Calculated properties

Within r2SCAN, In₂Lu (Cmmm) is found to have a cell volume per atom of 24.1 Å3/atom.
CdBeGe₂P₄ (I4̄) was studied in HSE06, where its heat of formation equals -0.21 eV atom⁻¹.
Within r2SCAN, a RhOsSc₂(111) slab (Fm3̄m) is found to have a WF of 3.74 eV.
The (010) surface of Ag8Hg3FeGe4O16 (Imm2) was studied in r2SCAN, where its surface energy per unit area equals 0.62 J m-2.
TiP-type ZrP was studied in r2SCAN, where its cell volume per atom equals 18.7 Å3/atom. As measured, ZrP (Fm-3m) has a volume of 18.30 Å³/atom (diffraction).
Within r2SCAN, a SnCuLi₂(311) slab (Fm3̄m) (remark: perhaps lowered by a distortion) is found to have a surface energy per unit area of 0.62 J m-2.
N₈O₁₆AuAs₇F₄₈ (P1̄) was studied in r²SCAN+rVV10, where its shear elastic modulus equals 12 GPa and its Young's modulus of elasticity equals 31 GPa.
Within r2SCAN, MnCr₃V₆ (P2₁/m) (treated as non-magnetic) is found to have a cell volume per atom of 12.2 Å3/atom.
Within r2SCAN, ordered Ba₀.₈Ca₀.₂ZrO₃ (P4/mmm) is found to have a cell volume per atom of 14.7 Å3/atom.
Within HSE06, Zn₂GeSe₄ (I4̄2m) is found to have a calculated band gap of 2.55 eV.
a Zn₂MgTe₃(010) slab (Cc) was studied in r²SCAN+rVV10, where its semi-local DFT electron affinity (EA) equals 3.28 eV and its semilocal ionisation potential IP = E_vac − EV equals 5.59 eV.
Within HSEsol, Ti₃GeO₈ (C222) is found to have a calculated band gap of 4.05 eV.
Within r2SCAN, CaZr3N4 (Pm-3m) is found to have a cell volume per atom of 12.4 Å3/atom.
Within RPBE, a CoZr₂P(101̄) slab (P2₁/m) is found to have a DFT (RPBE) adsorption energy for H* of -0.76 eV, a DFT (RPBE) adsorption energy for Cl* of -2.00 eV and a difference in energy of adsorption (H minus Cl) at the GGA-RPBE level of 1.24 eV.
Within r2SCAN, the (0001) surface of Zr3Ru3Ge2B (P-62m) (slab: large) is found to have a DFT-r2SCAN adsorption energy of atomic fluorine of -2.85 eV.
Within HSE06, TiN₄O₁₂ (P2₁/c) is found to have a calculated smallest valence-to-conduction band separation at the same k-point of 4.72 eV.
The (010) surface of Cd3GaO4 (Pmn21) was studied in r2SCAN, where its surface energy per unit area equals 0.63 J m-2.
Within PBEsol, Y3In (P63/mmc) is found to have a mean specific surface energy of the Wulff polyhedron of 1.093 J m-2, a fraction of the Wulff shape covered by the predominant {hkl} family of 44 %, a flatness of the crystal's equilibrium form of 1, a Wulff shape elongation of 1.02, an ECS sphericity of 0.96 and a 5 nm particle formation energy of -0.074 eV atom⁻¹.
Within HSE06, SnZnN₂ (Pmc2₁) is found to have a calculated smallest valence-to-conduction band separation at the same k-point of 1.30 eV.
Within the study of a defect (r²SCAN, against HSE06's band edges), an interstitial Al atom in In₄ZnP₄S (R3m) is found to have a defect formation enthalpy at mid-gap EF under the growth conditions most favourable to the defect of 1.85 eV and a ΔEf of the interstitial (EF at mid-gap, μ of the pure element) of 1.09 eV.
Y4Co4Ga (C2/m) was studied in r²SCAN+rVV10, where its shear elastic modulus equals 30 GPa and its Young's modulus of elasticity equals 80 GPa.
Within DD-RSH-CAM with spin-orbit coupling, LaSbS₃ (P2₁2₁2₁) is found to have a calculated band gap of 2.09 eV.
Within r2SCAN, Nd2RhGe3 (Pmm2) (remark: 4f moments left out) is found to have a net spin moment of 0.00 Bohr magnetons per atom.
The (100) surface of BiSc3S6 (Pnma) was studied in r2SCAN, where its surface energy per unit area equals 0.58 J m-2.
Within r²SCAN+rVV10, HgEu₂Li (P4/mmm) is found to have a cell volume per atom of 29.6 Å3/atom.
L10 CuAu (P4/mmm) was studied in r2SCAN, where its density equals 14.89 g/cm³, its signed distance to the hull of all other phases (positive above) equals -7 meV atom⁻¹, its E_coh equals 3.71 eV atom⁻¹ and its electronic DOS g(EF) equals 0.28 per eV per atom. Measurements on CuAu (tetra-auricupride, P4/mmm) find a density of 15.03 g/cm³.
Within r2SCAN, Ru₃Nb₂Ta (Pmma) is found to have a shear elastic modulus of 92 GPa and a Young's modulus of elasticity of 245 GPa.
Si₂CN₄ (Aea2) was studied in evGW0 from r²SCAN, where its minimum vertical QP gap in eigenvalue-only self-consistent GW with fixed W (evGW0) equals 7.42 eV.
In₃Sc₁₀Te₃ (P6̄2m) was studied in r²SCAN+rVV10, where its shear elastic modulus equals 49 GPa and its Young's modulus of elasticity equals 120 GPa.
Ba2PbB6O12 (R-3c) was studied in r²SCAN+rVV10, where its bulk modulus K equals 54 GPa.
Within PBEsol, the (013) surface of Pr2Co2Al (Immm) (no spin) is found to have a surface energy per unit area of 1.21 J m-2.
Within r²SCAN+rVV10, N₈O₁₆TcAs₇F₄₈ (P1) is found to have a cell volume per atom of 12.0 Å3/atom.